First-principles data

We ran PBE+U on MgMn3Zn4O8 (Cm) and found that its net magnetic moment μ is 0.3 μB per atom.

We ran PBEsol on Ta3W2Pt5 (P4/mmm) (-1.5% biaxial strain in the (001) plane) and found that its volume per atom is 15 Å³/atom.

We ran PBE on Pt$_2$GeSi (Pmn2$_1$) (biaxially strained by -3% in the (001) plane) and found that its lattice parameter along the a axis is 3.546 angstrom, its b-axis lattice constant is 5.629 angstrom, its c is 6.278 angstrom, its ρ$_{calc}$ is 13.01 g/cm3, its mean nearest-neighbor separation is 2.463 angstrom and its minimum distance from Si to its nearest neighbors is 2.428 angstrom.

When In$_2$GaAs$_3$ (P3m1) (biaxially strained by +4.5% in the (0001) plane) is calculated with PBE, the strain-induced change in total energy is 34.58 meV atom⁻¹ and the average of the two in-plane principal stresses (tension taken as positive) is 4.134 GPa.

When NbTi$_3$O$_8$ (Immm) (biaxially strained by -0.5% in the (001) plane) is calculated with PBEsol, the volume per atom is 11 Å³/atom.

When cubic perovskite PbSnO$_3$ is calculated with PBE, the E$_f$ is -1.3 eV atom⁻¹.

When BaCuTeF (P4/nmm) is calculated with LDA, the electron effective mass is 0.32 mₑ.

We ran PBEsol on AgCrO2 (C2/m) (-3% biaxial strain in the (100) plane) and found that its calculated bandgap energy is 0.7 eV. As measured, unstrained AgCrO2 (R-3m) has a band gap of 1.68 eV.

We ran PBE on ScFeGe (P-62m) (collinear AFM, moments changing sign from one (0001) plane to the next) and found that its electronic density of states near the Fermi level (within about 0.4 eV) is 0.817 states/eV per atom, its largest local magnetic moment (spin contribution) is 2.079 Bohr magnetons and its ΔE relative to the FM-initialized calculation is -24.12 meV per Fe atom. As measured, ScFeGe (P-62m) has an ordered moment of 0.53 μB (for Fe, at 4 K, by neutron diffraction, on a single crystal).

When MgTi$_2$O$_5$ (Pmmn) is calculated with PBE, the calculated bandgap energy is 3.1 eV. As measured, MgTi2O5 (pseudobrookite, Cmcm) has a band gap of 3.4 eV.

We ran PET-OMAD-S (machine-learned potential) on Zn5Se2Te3 (I-4m2) and found that its volume per atom is 26 Å³/atom.

When Pd$_5$Al$_3$ (Pbam) is calculated with LDA, the electronic density of states near the Fermi level (within about 0.4 eV) is 0.310 states/eV per atom.